## Zn8S2Se3Te3 in Pm, -3% biaxial strain in the (001) plane
Stillinger-Weber (force field) results
volume: 23.5 Å³ per atom

## ScInCu₂O₄ in C2/m, monoclinic, constrained to the Cu₂InAlO₄ lattice
AM05+U results
electron effective mass: 0.47 electron masses

## Sn₂InCuO₆ in Pmm2, orthorhombic
r²SCAN results
remark: doubtful: it includes the strain energy of another functional's geometry
formation energy: -1.37 eV per atom

## ZnSe
mBJ results
theoretical band gap: 2.99 eV
experiment: band gap = 2.67 eV (cubic, 300 K)

## NbHf₂N₃ in I4/mmm, tetragonal
r²SCAN results
volume: 11.3 Å³ per atom

## TiTaPb₂O₆ in Fm3̄m, cubic
r²SCAN results
density of states at the Fermi level: 0.274 states/eV per atom

## InPS2Te2 in C2, -3% biaxial strain in the (001) plane, other dimensions held
r2SCAN+D3(BJ) results
electron effective mass: 0.36 electron masses

## GeSi₂ in P3̄m1, trigonal, biaxially strained by +2% in the (0001) plane
GW (G₀W₀@PBEsol) results
theoretical smallest direct gap: 1.208 eV

## CuAl in Cmmm, orthorhombic, constrained to the CoCu lattice
GGA-PBE results
density of states within about 0.2 eV of the Fermi level: 0.252 states/eV per atom
mean Fermi velocity: 9.692 10⁵ m/s

## Al₃InSn₂O₈ in Cm, monoclinic
PW91 results
electron effective mass: 0.33 electron masses

## Ag₂SeBr₆ in Fm3̄m, cubic
GGA-PBE results
electron effective mass: 0.25 electron masses

## Ga₆P₅As in P3m1, trigonal
GGA-PBE results
formation energy: -0.39 eV per atom

## GeSb₂Se₂Te₂ in Imm2, orthorhombic
PET-OMat-S (machine-learned potential) results
volume: 30.5 Å³ per atom

## BiRbK₂Br₆ in Fm3̄m, cubic, constrained to the K₂RbBiI₆ lattice
r²SCAN results
mean distance to the nearest neighbour: 3.314 Å
mean distance from the Br site to its 2 nearest neighbours: 3.241 Å

## LaFeO3 in Imma
GGA-PBE results
remark: doubtful
volume: 12.0 Å³ per atom
experiment: LaFeO3 (Pnma): volume = 12.10 Å³/atom (50 K, diffraction)

## AgZr2 in I4/mmm, on the lattice of CuZr2
LDA results
density of states within about 0.2 eV of the Fermi level: 0.557 states/eV per atom

## BiCd₂AsS₆ in P3̄1m, trigonal
GGA-PBE results
volume: 25.8 Å³ per atom

## LuKF₄ in R3̄m, rhombohedral
GGA-PBEsol results
remark: doubtful
mean distance to the nearest neighbour: 2.235 Å
lattice constant a: 3.865 Å

## CoGeH₃ in Cmcm, orthorhombic, 4 GPa
rVV10 results
lattice constant a: 3.139 Å
lattice constant b: 12.45 Å
lattice constant c: 4.450 Å
density: 5.141 g/cm³
mean distance to the nearest neighbour: 1.432 Å
mean distance from the Ge site to its 15 nearest neighbours: 2.600 Å

## AuCu5I6 in P3m1, +2% biaxial strain in the (11-20) plane
LDA results
theoretical smallest direct gap: 0.616 eV

## CoS in P6₃/mmc, hexagonal, 2 GPa
GGA-PBEsol results
volume: 11.8 Å³ per atom
experiment: CoS (P63/mmc) at ambient pressure: volume = 12.66 Å³/atom (diffraction)

## cubic TiBaO₃ in Pm3̄m, cubic, +2% strain along [001], no Poisson relaxation
GGA-PBE results
remark: doubtful
hole mass (harmonic mean over directions): 1.218 m_e

## Cd₄S₂SeTe in P3m1, trigonal
Stillinger-Weber (force field) results
elastic constant C44: 29.03 GPa
Poisson's ratio (Hill average): 0.259
longitudinal speed of sound in a polycrystal: 4.159 km/s
transverse speed of sound in a polycrystal: 2.370 km/s
elastic Debye temperature: 259.5 K

## In₃N₂Sb in Imm2, orthorhombic
GGA-PBEsol results
density of states within about 0.2 eV of the Fermi level: 0.213 states/eV per atom

## Ti3O in P312, +2% biaxial strain in the (0001) plane
CHGNet 0.3.0 (machine-learned potential) results
volume: 13.9 Å³ per atom
experiment: unstrained Ti3O (P-31c): volume = 13.72 Å³/atom (diffraction)

## CsCl-type AuMg
PW91 results
volume: 18.1 Å³ per atom
experiment: volume = 17.48 Å³/atom (diffraction)

## HfGeO4 in P4/mmm
MACE-MPA-0 (machine-learned potential) results
formation energy: -2.37 eV per atom

## Al₃B₂P₂As₃ in R3m, rhombohedral, biaxially strained by -3% in the (112̄0) plane
GGA-PBE results
energy relative to the unstrained cell: 22.36 meV/atom
mean in-plane stress, positive in tension: -6.525 GPa

## AlGa₂N₃ in P3m1, trigonal
PET-OMAD-S (machine-learned potential) results
volume: 11.1 Å³ per atom

## FeMnBi₂O₆ in R3, rhombohedral, (0001)-plane biaxial strain: +2%, cell clamped out of plane
GGA-PBEsol results
mean distance to the nearest neighbour: 2.036 Å
shortest distance from O to its first shell of neighbours: 1.945 Å
longest distance from O to its first shell of neighbours: 2.122 Å

## Al₂Au₂Th in P4/nmm, tetragonal, biaxially strained by +1.5% in the (110) plane
r²SCAN results
remark: without LO-TO splitting
highest zone-center phonon: 326 cm⁻¹

## Co₃PtGeSi₃ in R3, rhombohedral
PET-OMat-S (machine-learned potential) results
formation energy: -0.43 eV per atom